Benchmark for AuCl (I41/amd)

Cohesive energy
- calculated, r²SCAN+rVV10: 2.87 eV/atom
- calculated, DFT-r2SCAN: 2.68 eV/atom
- lab: 526 kJ/mol, or 2.73 eV per atom (heats of formation)

Lattice constant c
- calculated, DFT-PBEsol: 8.429 Å
- calculated, DFT-r2SCAN: 8.624 Å
- calculated, DFT-HSE06: 8.991 Å
- calculated, PBE+D3(BJ): 8.512 Å
- lab: 8.694 Å (tetragonal)
- lab: 8.674 Å (single crystal)

Formation energy
- calculated, vdW-DF-cx: -0.22 eV/atom
- calculated, DFT-PBE: -0.249 eV/atom
- calculated, SevenNet-0 (machine-learned potential): -0.28 eV/atom
- calculated, r²SCAN+D4: -0.32 eV/atom
- calculated, PBE+D3(BJ): -0.198 eV/atom
- calculated, DFT (LDA): -0.25 eV/atom
- calculated, DFT-r2SCAN: -0.319 eV/atom
- calculated, r²SCAN+rVV10: -0.307 eV/atom
- calculated, DFT-PBEsol: -0.193 eV/atom
- calculated, PET-MAD-S 1.6+D3(BJ) (machine-learned potential): -0.297 eV/atom
- calculated, DFT-HSE06: -0.29 eV/atom
- calculated, optB86b-vdW: -0.278 eV/atom
- calculated, rev-vdW-DF2: -0.266 eV/atom
- lab: -35.2 kJ/mol, or -0.182 eV/atom (formation enthalpy, 298 K)
- lab: -35 kJ/mol, or -0.18 eV/atom (formation enthalpy, 298 K, thermochemical tables)
- lab: -36.4 kJ/mol, or -0.189 eV/atom (formation enthalpy, 298 K)